Computed values

Within r²SCAN, Ac₂GeO₆Zn (Fm3̄m, #225) is found to have an electron DOS mass of 0.29 mₑ, an electron effective mass in the lightest direction of 0.30 mₑ, a m*_e along the heaviest axis of 0.30 mₑ, an interband spacing to the next-higher band at the electron band edge of 0.80 eV, a valence-band DOS effective mass of 7.13 mₑ and a smallest principal effective mass of holes of 1.17 mₑ.
Within r²SCAN, alpha-AlB₄Lu is found to have an atomic volume of 9.8 Å³/atom. Experimentally, it has a volume of 9.88 Å³/atom (299 K, diffraction).
Within r²SCAN+rVV10, CsCd4As2I3 (P42/mmc) is found to have a heat of formation of -0.63 eV atom⁻¹.
BCl₃H₄Li₄ (Cc, #9) was studied in PBEsol, where its heat of formation equals -1.10 eV atom⁻¹.